Computed values

trigonal HfS6SnZr [No. 156]; rev-vdW-DF2; bulk modulus B 37 GPa
MoB-type BW; PET-OMat-S (machine-learned potential); bulk modulus B 335 GPa [lab value: bulk modulus 381 GPa (powder, radial X-ray diffraction in a diamond anvil cell to 36 GPa)]
tetragonal Ta3W2 [No. 139]; PBEsol; bulk modulus B 247 GPa [lab value: Ta0.6W0.4 (alloy, Im-3m): bulk modulus 237.9 GPa (298 K, ultrasonic pulse superposition)]
hexagonal Ag3InSn2 [No. 191]; PBEsol; bulk modulus B 70 GPa
tetragonal NiPRh [No. 129]; MACE-MPA-0 (machine-learned potential); bulk modulus B 236 GPa
CoNiAg [P3m1]; SevenNet-0 (machine-learned potential); bulk modulus B 138 GPa
tetragonal Fe5Ta4Ti [No. 123]; PET-OMat-S (machine-learned potential); bulk modulus B 198 GPa
hexagonal AuMn3Ta2 [No. 194]; r²SCAN; bulk modulus B 259 GPa
hexagonal GePdZr [No. 187]; HSE06; bulk modulus B 156 GPa
trigonal CdS3Zn2 [No. 156]; PBEsol; bulk modulus B 71 GPa
rhombohedral As3Ga4InP2 [No. 160]; PET-OMat-S (machine-learned potential); bulk modulus B 62 GPa
CaPdSn2 [Pnma]; PET-OMAD-S (machine-learned potential); bulk modulus B 66 GPa